Nb3BiO10 (P-1) by r²SCAN → mean atomic volume 12 A^3/atom
Re3B4 (P63/mmc) by r²SCAN → mean atomic volume 10 A^3/atom
CaB3N (P4/mbm) by r²SCAN → mean atomic volume 10 A^3/atom
Co2Ge3 (P-3m1) by r²SCAN → mean atomic volume 14 A^3/atom
copper(I) tetrathiophosphate (I-42m) by r²SCAN+rVV10 → mean atomic volume 17 A^3/atom; vs experimental value: Cu3PS4 (Pmn21): volume 17.52 Å³/atom (diffraction)
TlBiMoO5 (P-1) by r²SCAN → mean atomic volume 19 A^3/atom
ZnCsPH4Br4 (Pnma) by r²SCAN → mean atomic volume 25 A^3/atom
Bi4Pt3 (R-3m) by r²SCAN+D4 → mean atomic volume 25 A^3/atom
Ti3SeS (P4/nmm) by r²SCAN+D4 → mean atomic volume 18 A^3/atom
ZnBa2Se3 (Pnma) by r²SCAN+rVV10 → mean atomic volume 30 A^3/atom
ZnIrOsV (R-3m) by r²SCAN → mean atomic volume 13 A^3/atom
Cu3Ir (Pmmn) by r²SCAN → mean atomic volume 12 A^3/atom
Cu5O3 (P-3m1) by r²SCAN → mean atomic volume 13 A^3/atom
Sn8Pd39Sc7SiB (Imm2) by r²SCAN → mean atomic volume 17 A^3/atom
Ni21Mg2B6 (Fm-3m) by r²SCAN → mean atomic volume 10 A^3/atom
Ti7N9 (C2/m) by r²SCAN → mean atomic volume 10 A^3/atom
Na2NiCuAl4Si2 (I4/mmm) by r²SCAN → mean atomic volume 17 A^3/atom
ZnMgCuTe3 (C2/m) by r²SCAN+rVV10 → mean atomic volume 28 A^3/atom
TaLiO2 (R3m) by r²SCAN → mean atomic volume 10 A^3/atom
zirconium chloride (P21212) by r²SCAN+rVV10 → mean atomic volume 27 A^3/atom; vs experimental value: ZrCl4 (P2/c): volume 27.82 Å³/atom (diffraction)
TiNaS4 (P21/c) by r²SCAN+rVV10 → mean atomic volume 21 A^3/atom
La3Ag4Sn4 (Immm) by r²SCAN → mean atomic volume 25 A^3/atom
Ca5V3O13 (P-6) by r²SCAN → mean atomic volume 14 A^3/atom
BeZn7TeSe7 (P3m1) by r²SCAN → mean atomic volume 23 A^3/atom